First-principles data

According to PBEsol, indium bismuth arsenide (In4Bi3As) (space group #215) has a volumetric mass density of 6.83 g/cc, an energy above the convex hull of competing phases of 75 meV per atom and a density of states at the Fermi level of 0.06 per eV per atom.
At the r2SCAN level, CdSiAsP (space group #9) (temperature: 300) shows a lattice thermal conductivity κL in the c direction at room temperature from the phonon BTE with the r2SCAN functional of 10.30 W m-1 K-1.
At the r2SCAN level, delafossite YCuO2 (space group #166) shows a lattice contribution to the thermal conductivity at room temperature, maximized over direction (Boltzmann equation, r2SCAN functional) of 24.83 W m-1 K-1.
According to r2SCAN+rVV10, the (001) surface of BiSb2Se4 (space group Cmcm) (another cut) has a specific surface energy of 0.3 J m⁻².
At the r2SCAN+U level, lithium cobalt gallium oxide (Li3Co2GaO6) (space group #12) shows a volume of 8 Å³ per atom.
At the r2SCAN level, CuAsSe (space group Pmn21) shows a line resistivity at 8 nm linewidth and 300 K (square cross-section, r2SCAN with any spin-orbit coupling correction) of 45.8 μΩ cm, a Drude relaxation time at room temperature (r2SCAN, with any spin-orbit correction) of 9.4 fs, a ρph(77 K) from Ziman's formula (r2SCAN, with any SOC correction) of 6.77 μΩ cm, a ħω_p (r2SCAN, incl. any SOC correction) of 3.75 eV, a temperature coefficient of the phonon-limited resistivity at room temperature (r2SCAN, with any spin-orbit correction) of 0.353 % per K and a maximum-to-minimum directional resistivity ratio of 1.82.
Experimentally, CuInS2 (I-42d) has a formation enthalpy of -221.7 kJ/mol. At the r2SCAN+rVV10 level, chalcopyrite CuInS2 shows a formation energy from the elements of -0.6 eV per atom.
According to r2SCAN+rVV10, the (10-10) face of cadmium selenide (CdSe) (space group #154) has a specific surface energy of 0.5 J m⁻².